DFT results

compound, space group, method, remark, result, measured
tetragonal MgGa2O4, "P4122, #91", r2SCAN meta-GGA, -, static dielectric constant κ 9.6, "MgGa2O4 (spinel, Fd-3m): static permittivity = 9.3 (maximum value among ceramics)"
Rb2KAlF6, Fm-3m, r2SCAN meta-GGA, -, ΔE_f -3.44 eV/atom, -
LuGaO3, P63cm, r²SCAN+rVV10, -, lowest zone-centre optical mode frequency 76 cm-1; highest zone-centre vibrational frequency including the LO shift 726 cm-1, -
orthorhombic MgRh2Ge2O8, "Imm2, #44", r²SCAN+U, -, theoretical E_gap 1.98 eV, -
tetragonal MgAl, "P4/mmm, #123", "r²SCAN+rVV10, from the Fermi surface", -, mean plasma frequency 9.50 eV, -
orthorhombic LaOS, "Cmce, #64", G0W0 with spin-orbit coupling, -, theoretical E_gap 3.06 eV, "band gap = 2.56 eV (powder, diffuse reflectance)"
Sm2Pt2O7 pyrochlore, -, HSE06 hybrid DFT, 4f levels left out, theoretical E_gap 2.82 eV, -
cubic CaCu3O4, "Pm-3n, #223", r²SCAN+U, -, magnetic moment 0.00 μB/atom, -
fluorite CdF2, -, BSE on r²SCAN, -, X-ray linear dichroism (XLD) at the fluorine K edge 0.00 Mb; E_CBM − E_peak for the first F K-edge XANES peak (BSE) -1.4 eV, -
orthorhombic CsCeCuS3, "Cmcm, #63", HSE06 hybrid DFT, -, theoretical E_gap 1.81 eV, -
trigonal Bi4In2S9, "P-3c1, #165", HSE06+D3, -, magnetic moment 0.00 μB/atom, -
rhombohedral Ba3Mn2O8, "R-3m, #166", r²SCAN+U, -, density 5.33 g/cc; energy relative to the most stable decomposition products 0 meV/atom, density = 5.25 g/cm³
monoclinic Ag2In2TeSe3(101) surface, "C2, #5", r²SCAN+rVV10, -, surface energy 0.46 J m⁻², -
rhombohedral Bi2AsSe(0001) surface, "R-3m, #166", r²SCAN+rVV10, -, surface energy 0.29 J m⁻², -
Gd2MgO4, Pnma, r2SCAN meta-GGA, -, shear modulus 57 GPa; Young's modulus 139 GPa, -
tetragonal NdCdAsO, "P4/nmm, #129", r2SCAN meta-GGA, -, ΔE_f -1.93 eV/atom, -
trigonal BaBi2O6, "P-31m, #162", r²SCANh, -, theoretical lowest direct bandgap 2.80 eV; theoretical band gap in the presence of spin-orbit coupling 2.78 eV; density 6.95 g/cc; energy relative to the most stable decomposition products -5 meV/atom, "optical gap = 2.6 eV (diffuse reflectance), optical gap = 1.93 eV (diffuse reflectance)"
orthorhombic Ca3Ga4O9, "Cmm2, #35", r²SCAN+rVV10, -, V/N 13.2 Å3/atom, volume = 13.39 Å³/atom (diffraction)
Er3Ni2Ga4, P-6, DFT (PBEsol), -, Allen–Dynes logarithmic average frequency 11.7 meV; intrinsic London penetration depth 66 nm; ξ_0 (clean limit) 2978 nm; λ⟨ω²⟩ 84 meV², -
Ga2GeS, I-42d, "HSE06 with spin-orbit coupling where it matters, at 300 K", -, "m*_DOS,e (HSE06) 0.10 mₑ", -
orthorhombic Ba5Ta2O10, "Cmc21, #36", r²SCANh, -, magnetic moment 0.00 μB/atom, -
monoclinic NaTa3O8, "P21/c, #14", HSE06 hybrid DFT, -, V/N 12.1 Å3/atom, NaTa3O8 (Ibam): volume = 11.05 Å³/atom (diffraction)
monoclinic CaCuGe2O6, "C2/c, #15", r²SCAN+U, -, lowest zone-centre optical mode frequency 87 cm-1, -
hexagonal CaCuSb(0001) surface, "P63/mmc, #194", r2SCAN meta-GGA, -, surface energy 0.91 J m⁻², -